{"formula": "ZrMo₂O₅", "sg": "C2/m, #12", "xc": "r2SCAN", "heat of formation [eV per atom]": -2.43}
{"formula": "V₂MoO₈", "sg": "P2₁/m, #11", "xc": "r2SCAN+rVV10", "volume per atom [Å3/atom]": 13.3, "experiment": "V2MoO8 (Cmm2): volume 13.18 Å³/atom (diffraction)"}
{"formula": "Bi₂MoO₅", "sg": "P1, #1", "xc": "r2SCAN+rVV10", "heat of formation [eV per atom]": -1.67}
{"formula": "AgFeF₅(001) surface", "sg": "C2/c, #15", "xc": "r2SCAN+U", "surface energy σ [J m-2]": 0.41}
{"formula": "CaZnSn₂", "sg": "R3̄m, #166", "xc": "r2SCAN", "density ρ [g/cm3]": 5.29, "energy above the lowest-energy combination of other phases [meV/atom]": 69, "E_coh per atom [eV per atom]": 2.89, "total density of states (TDOS) at EF [per eV per atom]": 0.16}
{"formula": "SrCr₃Ga₅", "sg": "Pnma, #62", "xc": "r2SCAN", "site magnetic moment (max.) [μB]": 3.44, "spontaneous magnetization [T]": 0.00, "magnitude of the spin polarization at the Fermi level [%]": 0.00}
{"formula": "CrI₂", "sg": "I4₁/amd, #141", "xc": "a study of an altermagnet's splitting in HSE06 (with r2SCAN+rVV10's k-mesh correction)", "remark": "from a coarse k-mesh", "HSE06 mean altermagnetic band splitting [eV]": 0.028}
{"formula": "YCoC(021) surface", "sg": "Cmcm, #63", "xc": "r2SCAN", "surface energy σ [J m-2]": 1.29}
{"formula": "VPd₆Sn", "sg": "P4/mmm, #123", "xc": "r2SCAN", "density ρ [g/cm3]": 10.96, "energy above the lowest-energy combination of other phases [meV/atom]": 3, "E_coh per atom [eV per atom]": 4.45, "total density of states (TDOS) at EF [per eV per atom]": 0.39}
{"formula": "CsSr₄YAs₄", "sg": "Pmc2₁, #26", "xc": "r2SCAN", "theoretical minimum direct energy gap [eV]": 0.86}
{"formula": "ZnPdScF₇", "sg": "P1̄, #2", "xc": "r2SCAN", "volume per atom [Å3/atom]": 12.9}
{"formula": "CsAg₂F₆", "sg": "I422, #97", "xc": "r2SCAN", "heat of formation [eV per atom]": -1.69}
{"formula": "AgAuO4H4", "sg": "P-1", "xc": "the learned potential PET-MAD, at its own relaxed structure and not DFT's", "V0 (MLIP-relaxed structure) [Å3/atom]": 10.16, "E_f (MLIP energies, MLIP-relaxed geometries) [eV per atom]": -0.674, "machine-learned force field energy above the hull of competing phases at MLFF-optimised geometries [meV/atom]": 38}
{"formula": "Cu₂Mg₃O₅", "sg": "C2, #5", "xc": "r2SCAN+U", "site magnetic moment (max.) [μB]": 0.66, "spontaneous magnetization [T]": 0.00, "energy by which FM order is favored over the best competing order [meV per magnetic atom]": -22}
{"formula": "Pd₃V₂Se₈", "sg": "Pbam, #55", "xc": "r2SCAN", "elastic shear modulus [GPa]": 16, "Young's modulus of elasticity [GPa]": 41}
{"formula": "AgInZrTe₄", "sg": "Pnma, #62", "xc": "r2SCAN+rVV10", "volume per atom [Å3/atom]": 30.4}